formula & space group & system & method & remark & result & lab value \\
\hline
orthorhombic ordered Si$_{0.5}$Ge$_{0.5}$ & Imm2 & biaxial ε$_∥$ = -2.25%, (100) plane & Tersoff (force field) & without LO-TO splitting & maximum zone-center phonon frequency (no LO-TO splitting) 547 cm-1 & Si0.5Ge0.5 (diamond-type random alloy, Fd-3m): highest zone-centre phonon 490 cm⁻¹ (film, 300 K, Raman scattering) \\
monoclinic Al$_3$InZn$_2$O$_8$ & Cm & biaxial ε$_∥$ = -1.5%, (100) plane & PBE+D3(BJ) & - & electron effective mass 0.29 m₀ & - \\
TiSTe & - & nanosheet, at the lattice parameters of HfSTe & r2SCAN meta-GGA & - & calculated E$_g$ 0.00 eV & - \\
KNbO3 & Amm2 & +2% uniaxial strain along [100], other dimensions held & GW (G0W0@LDA) & - & calculated E$_g$ 3.63 eV & - \\
10H-SiC & P3m1 & +3.6% uniaxial deformation along [1$\bar{1}$00], cell otherwise fixed & DFT (PBE) & - & electron effective mass 0.43 m₀ & unstrained SiC (α, P63mc): electron mass 0.6 m_e (averaged effective mass) \\
tetragonal VZrC$_2$ & P4/mmm & biaxial ε$_∥$ = -1.5%, (001) plane & PET-OMat-S (machine-learned potential) & - & strain energy E$_s$ 9.094 meV atom⁻¹; average in-plane stress (tensile positive) -9.057 GPa & - \\
orthorhombic PtIrMo$_5$Nb & Pmm2 & - & PET-OMat-S (machine-learned potential) & - & B$_0$ 244 GPa & - \\
trigonal TiAl$_4$C$_4$ & P$\bar{3}$m1 & at the lattice parameters of Al$_4$ZrC$_4$ & DFT (PBE) & - & DOS near E$_F$ (about ±0.4 eV) 0.154 states/eV per atom & - \\
L10 FeNi & - & uniaxial [100] strain of +0.5% & DFT (PBEsol) & - & magnetization M 1.58 Bohr magnetons per atom & unstrained FeNi (alloy, Fm-3m): saturation moment per atom 1.64 μB (magnetic induction) \\
GeSc2Se2Te2 & C2 & C2 order & DFT (PBEsol) & doubtful: the gap is so narrow that the bands may be inverted & hole effective mass (harmonic mean over directions) 0.271 m₀ & - \\
monoclinic Pt$_3$S$_2$Se$_4$ & C2/m & uniaxial [010] strain of -1.6% & rev-vdW-DF2 & - & distance from S to its farthest first-shell neighbor 2.416 Å; average strain perpendicular to the loading direction 0.821 % & - \\
orthorhombic Ga$_2$InN$_3$ & Imm2 & - & r2SCAN meta-GGA & - & B$_0$ 175 GPa & - \\
cubic BiFeRu$_2$ & Fm$\bar{3}$m & - & DFT (PBE) & - & spin polarization ratio near the Fermi energy -55.06 %; VRH shear modulus G 58.92 GPa; polycrystalline Young's modulus (Hill) 158.4 GPa; elastic stiffness c11 239.7 GPa; elastic stiffness c12 134.6 GPa; elastic stiffness c44 63.62 GPa & - \\
hexagonal HfSiC$_2$ & P6$_3$mc & biaxial ε$_∥$ = +0.8%, (0001) plane & DFT (PBEsol) & doubtful & one-third of the trace of the high-frequency dielectric tensor 12.70 & - \\
monoclinic ordered Sn$_{0.25}$Si$_{0.75}$O$_2$ & C2/m & - & GLLB-SC & - & calculated E$_g$ 6.09 eV & - \\
rhombohedral AlBr$_3$ & R$\bar{3}$ & at the lattice parameters of CrBr$_3$ & vdW-DF2 & - & calculated direct band gap 3.908 eV & - \\
triclinic Al$_2$GaInN$_4$ & P1 & - & DFT (PBEsol) & - & energy relative to the ordered Pmm2 structure 0.942 meV atom⁻¹ & - \\
tetragonal Ni$_9$PtRu$_2$ & P4/mmm & - & DFT (PBEsol) & - & magnetization M 0.68 Bohr magnetons per atom & - \\
Bi$_2$SnTe$_4$ & - & nanosheet & r2SCAN meta-GGA & - & electron affinity 4.15 eV & - \\
rhombohedral Al$_2$Cu$_3$Ni$_2$ & R3m & - & EAM (force field) & doubtful: it relaxed to a cell whose proportions differ from the given one's by over 8% & elastic stiffness c44 21.32 GPa; Voigt-Reuss-Hill Poisson ratio ν$_{VRH}$ 0.340; longitudinal wave speed c$_L$ in a polycrystal 3.995 km/s; polycrystalline transverse sound velocity 1.967 km/s; Debye temperature from elastic wave velocities 280.3 K & - \\
wurtzite InN & P6$_3$mc & uniaxial [0001] strain of -1.5% & DFT (PBE) & - & atomic volume 16.0 A^3/atom & unstrained InN (P63mc): volume 15.39 Å³/atom (diffraction) \\
hexagonal CuNi & P$\bar{6}$m2 & - & DFT (PBEsol) & - & atomic volume 10.8 A^3/atom & - \\
tetragonal PtW & P4/mmm & - & DFT (PBEsol) & - & atomic volume 15.1 A^3/atom & - \\
trigonal SnGe$_4$Si & P3m1 & - & DFT (PBE) & - & heat of formation 0.06 eV per atom & - \\